DFT results

zinc-blende CdTe in F-43m
functional: RPBE
G_iso: 12.8 GPa
isotropic Young's modulus: 33.7 GPa
isotropic Poisson's ratio: 0.314
elastic stiffness coefficient c11: 41.1 GPa
elastic stiffness coefficient c12: 24.9 GPa
elastic stiffness coefficient c13: 24.9 GPa
experiment: shear modulus 13.9 GPa (polycrystal), Young's modulus 37.3 GPa, Poisson's ratio 0.4, C11 53.5 GPa (300 K), C12 36.5 GPa (zinc blende)

Mg7Si4O14(OH)2 in C2
functional: r2SCAN+rVV10
G_iso: 98.5 GPa
isotropic Young's modulus: 243 GPa
isotropic Poisson's ratio: 0.232

chalcopyrite cadmium silicon phosphide
functional: rev-vdW-DF2
G_iso: 38.9 GPa
isotropic Young's modulus: 100 GPa
isotropic Poisson's ratio: 0.286
elastic stiffness coefficient c11: 118 GPa
elastic stiffness coefficient c12: 56.7 GPa
elastic stiffness coefficient c13: 62.7 GPa

alpha-tungsten monoboride in I41/amd
functional: revPBE+D3
G_iso: 230 GPa
isotropic Young's modulus: 570 GPa
isotropic Poisson's ratio: 0.242
elastic stiffness coefficient c11: 606 GPa
elastic stiffness coefficient c12: 250 GPa
elastic stiffness coefficient c13: 243 GPa
experiment: WB (β, orthorhombic Bf CrB-type, Cmcm): Young's modulus 608 GPa

Ni2Si in Pnma
functional: MS2
G_iso: 67.4 GPa
isotropic Young's modulus: 183 GPa
isotropic Poisson's ratio: 0.360
elastic stiffness coefficient c11: 260 GPa
elastic stiffness coefficient c12: 168 GPa
elastic stiffness coefficient c13: 159 GPa
experiment: Young's modulus 160.88 GPa

Sn4Ni3 in C2/m
functional: r2SCAN+rVV10
G_iso: 57.9 GPa
isotropic Young's modulus: 149 GPa
isotropic Poisson's ratio: 0.289
elastic stiffness coefficient c11: 210 GPa
elastic stiffness coefficient c12: 75.6 GPa
elastic stiffness coefficient c13: 74.0 GPa
experiment: shear modulus 50 GPa (293 K, from Young's modulus and Poisson's ratio measured in compression), Young's modulus 133.3 GPa (293 K, static compression test), Poisson's ratio 0.33 (298 K)

γ′-trinickel aluminide in Pm-3m
functional: DFT-HSE06
G_iso: 88.5 GPa
isotropic Young's modulus: 229 GPa
isotropic Poisson's ratio: 0.291
elastic stiffness coefficient c11: 242 GPa
elastic stiffness coefficient c12: 152 GPa
elastic stiffness coefficient c13: 152 GPa
experiment: shear modulus 77.8 GPa (L1_2), Young's modulus 201 GPa (γ', polycrystalline average), Poisson's ratio 0.305 (polycrystal, 298 K), C11 230 GPa, C12 148.6 GPa (cubic, single crystal)

alunite (KAl3S2O14H6)
functional: BLYP
G_iso: 38.7 GPa
isotropic Young's modulus: 90.6 GPa
isotropic Poisson's ratio: 0.172
elastic stiffness coefficient c11: 152 GPa
elastic stiffness coefficient c12: 37.0 GPa
elastic stiffness coefficient c13: 14.7 GPa